{"formula": "Na", "sg": "Im-3m", "xc": "DFT (LDA)", "modulus of elasticity in shear (isotropic) [GPa]": 3.18, "tensile modulus (isotropic) [GPa]": 8.54, "isotropic Poisson ratio ν": 0.345, "C11 [GPa]": 10.3, "C12 [GPa]": 8.7, "C13 [GPa]": 8.7, "experiment": "shear modulus 2.1 GPa (Voigt-Reuss-Hill average of measured elastic constants), Young's modulus 6.8 GPa (bcc), Poisson's ratio 0.34 (bcc, 298 K, annealed), C11 7.4 GPa (bcc, 298 K), C12 6.45 GPa (bcc, single crystal, 298 K)"}
{"formula": "rock-salt caesium hydride", "sg": "Fm-3m", "xc": "vdW-DF-cx", "modulus of elasticity in shear (isotropic) [GPa]": 7.52, "tensile modulus (isotropic) [GPa]": 17.9, "isotropic Poisson ratio ν": 0.189, "C11 [GPa]": 26.6, "C12 [GPa]": 1.1, "C13 [GPa]": 1.1}
{"formula": "bismuth orthosilicate", "sg": "I-43d", "xc": "DFT (r2SCAN)", "modulus of elasticity in shear (isotropic) [GPa]": 55.7, "tensile modulus (isotropic) [GPa]": 130, "isotropic Poisson ratio ν": 0.168, "C11 [GPa]": 144, "C12 [GPa]": 26.0, "C13 [GPa]": 26.0}
{"formula": "Co3Al2Si3O12", "sg": "Ia-3d", "xc": "revPBE", "modulus of elasticity in shear (isotropic) [GPa]": 70.2, "tensile modulus (isotropic) [GPa]": 179, "isotropic Poisson ratio ν": 0.275, "C11 [GPa]": 228, "C12 [GPa]": 84.6, "C13 [GPa]": 84.6}
{"formula": "scheelite-type lead tungsten oxide", "sg": "I41/a", "xc": "rVV10", "modulus of elasticity in shear (isotropic) [GPa]": 26.8, "tensile modulus (isotropic) [GPa]": 71.7, "isotropic Poisson ratio ν": 0.341, "C11 [GPa]": 113, "C12 [GPa]": 70.6, "C13 [GPa]": 54.5}
{"formula": "hcp elemental magnesium", "sg": "P63/mmc", "xc": "rev-vdW-DF2", "modulus of elasticity in shear (isotropic) [GPa]": 17.2, "tensile modulus (isotropic) [GPa]": 44.3, "isotropic Poisson ratio ν": 0.290, "C11 [GPa]": 59.8, "C12 [GPa]": 27.3, "C13 [GPa]": 20.6, "experiment": "shear modulus 17.4 GPa (hcp), Young's modulus 45 GPa (hexagonal), Poisson's ratio 0.29 (hcp, polycrystal), C11 58.5 GPa (hexagonal, single crystal, 293 K, isothermal), C12 25.7 GPa (hexagonal, single crystal, 298 K), C13 21.55 GPa (hcp, 240 K)"}
{"formula": "ZrB12", "sg": "Fm-3m", "xc": "revTPSS", "modulus of elasticity in shear (isotropic) [GPa]": 212, "tensile modulus (isotropic) [GPa]": 492, "isotropic Poisson ratio ν": 0.159, "C11 [GPa]": 447, "C12 [GPa]": 138, "C13 [GPa]": 138, "experiment": "C11 443 GPa (low-temperature measurement), C12 129 GPa (low-temperature measurement)"}
{"formula": "niobium iron antimonide", "sg": "F-43m", "xc": "AM05", "modulus of elasticity in shear (isotropic) [GPa]": 88.5, "tensile modulus (isotropic) [GPa]": 229, "isotropic Poisson ratio ν": 0.293, "C11 [GPa]": 345, "C12 [GPa]": 104, "C13 [GPa]": 104}
{"formula": "δ-dinickel silicide", "xc": "HSEsol", "modulus of elasticity in shear (isotropic) [GPa]": 71.4, "tensile modulus (isotropic) [GPa]": 193, "isotropic Poisson ratio ν": 0.352, "C11 [GPa]": 206, "C12 [GPa]": 201, "C13 [GPa]": 171, "experiment": "Young's modulus 160.88 GPa"}
{"formula": "α-titanium aluminium carbide 312", "xc": "rev-vdW-DF2", "modulus of elasticity in shear (isotropic) [GPa]": 130, "tensile modulus (isotropic) [GPa]": 308, "isotropic Poisson ratio ν": 0.184, "C11 [GPa]": 362, "C12 [GPa]": 77.7, "C13 [GPa]": 72.5, "experiment": "shear modulus 124 GPa (295 K, pulse-echo ultrasound), Young's modulus 260 GPa (polycrystal, nanoindentation), Poisson's ratio 0.2"}
{"formula": "Zr2InC MAX phase", "sg": "P63/mmc", "xc": "optB86b-vdW", "modulus of elasticity in shear (isotropic) [GPa]": 86.0, "tensile modulus (isotropic) [GPa]": 210, "isotropic Poisson ratio ν": 0.220, "C11 [GPa]": 259, "C12 [GPa]": 66.2, "C13 [GPa]": 63.2}
{"formula": "orthorhombic perovskite sodium trifluoromanganate", "xc": "DFT (LDA)", "modulus of elasticity in shear (isotropic) [GPa]": 27.6, "tensile modulus (isotropic) [GPa]": 73.8, "isotropic Poisson ratio ν": 0.338, "C11 [GPa]": 136, "C12 [GPa]": 54.3, "C13 [GPa]": 65.9}
{"formula": "half-Heusler titanium cobalt antimonide", "xc": "DFT (LDA)", "modulus of elasticity in shear (isotropic) [GPa]": 85.3, "tensile modulus (isotropic) [GPa]": 219, "isotropic Poisson ratio ν": 0.283, "C11 [GPa]": 304, "C12 [GPa]": 100, "C13 [GPa]": 100, "experiment": "Young's modulus 196 GPa (half-Heusler, polycrystal, PEM)"}
{"formula": "ZrGeO4", "sg": "I41/a", "xc": "revPBE", "modulus of elasticity in shear (isotropic) [GPa]": 77.8, "tensile modulus (isotropic) [GPa]": 205, "isotropic Poisson ratio ν": 0.319, "C11 [GPa]": 366, "C12 [GPa]": 154, "C13 [GPa]": 114}
{"formula": "CuH", "sg": "P63mc", "xc": "DFT (PBEsol)", "modulus of elasticity in shear (isotropic) [GPa]": 35.0, "tensile modulus (isotropic) [GPa]": 96.3, "isotropic Poisson ratio ν": 0.375, "C11 [GPa]": 173, "C12 [GPa]": 106, "C13 [GPa]": 106}
{"formula": "antifluorite diberyllium carbide", "xc": "MS2", "modulus of elasticity in shear (isotropic) [GPa]": 241, "tensile modulus (isotropic) [GPa]": 524, "isotropic Poisson ratio ν": 0.0881, "C11 [GPa]": 601, "C12 [GPa]": 18.0, "C13 [GPa]": 18.0, "experiment": "Young's modulus 310 GPa (fibre or wire, along its axis), Poisson's ratio 0.1 (ceramic, 298 K, hot pressed, 92% dense, 90-96% pure)"}
{"formula": "Cs2CuCl4", "sg": "Pnma", "xc": "r2SCANh", "modulus of elasticity in shear (isotropic) [GPa]": 4.54, "tensile modulus (isotropic) [GPa]": 12.3, "isotropic Poisson ratio ν": 0.352, "C11 [GPa]": 23.2, "C12 [GPa]": 6.9, "C13 [GPa]": 11.0}
{"formula": "LiF", "sg": "Fm-3m", "xc": "AM05", "modulus of elasticity in shear (isotropic) [GPa]": 48.7, "tensile modulus (isotropic) [GPa]": 118, "isotropic Poisson ratio ν": 0.208, "C11 [GPa]": 114, "C12 [GPa]": 43.5, "C13 [GPa]": 43.5, "experiment": "shear modulus 51.5 GPa (treated as isotropic solid), Young's modulus 116 GPa (cubic, polycrystal, 293 K, isotropic average from single-crystal data), Poisson's ratio 0.225, C11 119 GPa (NaCl type, single crystal), C12 47.7 GPa (NaCl structure)"}
{"formula": "CoPt3", "sg": "Pm-3m", "xc": "hybrid DFT (HSE06)", "modulus of elasticity in shear (isotropic) [GPa]": 89.3, "tensile modulus (isotropic) [GPa]": 237, "isotropic Poisson ratio ν": 0.326, "C11 [GPa]": 307, "C12 [GPa]": 188, "C13 [GPa]": 188, "experiment": "C11 297 GPa (L12 ordered (Cu3Au type), single crystal, 300 K, inelastic neutron scattering)"}
{"formula": "B2 cobalt monoaluminide", "sg": "Pm-3m", "xc": "vdW-DF3-opt2", "modulus of elasticity in shear (isotropic) [GPa]": 122, "tensile modulus (isotropic) [GPa]": 301, "isotropic Poisson ratio ν": 0.233, "C11 [GPa]": 314, "C12 [GPa]": 125, "C13 [GPa]": 125, "experiment": "Young's modulus 294 GPa (B2)"}
{"formula": "euclase (BeAlSiO4(OH))", "xc": "DFT (LDA)", "modulus of elasticity in shear (isotropic) [GPa]": 96.7, "tensile modulus (isotropic) [GPa]": 240, "isotropic Poisson ratio ν": 0.243, "C11 [GPa]": 289, "C12 [GPa]": 90.1, "C13 [GPa]": 106}
{"formula": "lanthanum calcium oxoborate", "sg": "Cm", "xc": "rev-vdW-DF2", "modulus of elasticity in shear (isotropic) [GPa]": 39.5, "tensile modulus (isotropic) [GPa]": 105, "isotropic Poisson ratio ν": 0.324, "C11 [GPa]": 153, "C12 [GPa]": 65.2, "C13 [GPa]": 81.8}
{"formula": "spinel CdCr2Se4", "sg": "Fd-3m", "xc": "optB86b-vdW", "modulus of elasticity in shear (isotropic) [GPa]": 23.9, "tensile modulus (isotropic) [GPa]": 64.5, "isotropic Poisson ratio ν": 0.349, "C11 [GPa]": 91.4, "C12 [GPa]": 61.3, "C13 [GPa]": 61.3}
{"formula": "Ag", "sg": "Fm-3m", "xc": "vdW-DF2", "modulus of elasticity in shear (isotropic) [GPa]": 15.4, "tensile modulus (isotropic) [GPa]": 42.6, "isotropic Poisson ratio ν": 0.385, "C11 [GPa]": 73.3, "C12 [GPa]": 56.1, "C13 [GPa]": 56.1, "experiment": "shear modulus 27 GPa, Young's modulus 75.8 GPa (298 K), Poisson's ratio 0.37 (fcc, 298 K), C11 124 GPa (fcc, 298 K), C12 94 GPa (single crystal, 300 K)"}